compound & symmetry & theory & result & experiment \\
\hline
La2Ni2Ir & Immm & r2SCAN & bulk modulus 100 GPa & - \\
orthorhombic NbMoPd₄ & Pmmm & r2SCAN & absorption of a small sphere in water (400 to 700 nm) 9.1 μm²/μm³; absorption of a small sphere in water (700 to 1350 nm) 3.9 μm²/μm³ & - \\
La2CuIrO6 & C2/m & HSE06 & sizes of the largest moments within atomic spheres (Cu) 0.74 μB; sizes of the largest moments within atomic spheres (Ir) 0.54 μB; sizes of the largest moments within atomic spheres (O) 0.12 μB & La2CuIrO6 (triclinic double perovskite, P-1): ordered moment 0.69 μB (for Cu, 1.6 K, neutron powder diffraction), ordered moment 0.45 μB (for Ir, 1.6 K, neutron powder diffraction) \\
monoclinic NiAu₂F₈ & P2₁/c & r²SCAN+U & shear modulus 17.6 GPa; Young's modulus 43.4 GPa; Poisson ratio 0.23; density 6.62 g/cm³; hydrostatic bulk modulus 25.6 GPa; universal anisotropy index 1.5 & - \\